Ga<sub>2</sub>MgSSeTe<sub>2</sub> (P1, #1) was studied in PBEsol+D3(BJ), where its V/N equals 26.1 Å³/atom.

tetragonal RbKZnO<sub>2</sub> (I4mm, tetragonal) was studied in MACE-MPA-0 (machine-learned potential), where its V/N equals 23.2 Å³/atom.

Within GFN1-xTB (tight binding), orthorhombic B<sub>4</sub>P<sub>2</sub>AsSb (Pmm2, orthorhombic) (under 20 GPa pressure) is found to have a V/N of 12.0 Å³/atom.

Within PET-OMat-S (machine-learned potential), AgP2 (P21/c) is found to have a V/N of 19.2 Å³/atom. Experiment gives it a volume of 18.76 Å³/atom (diffraction).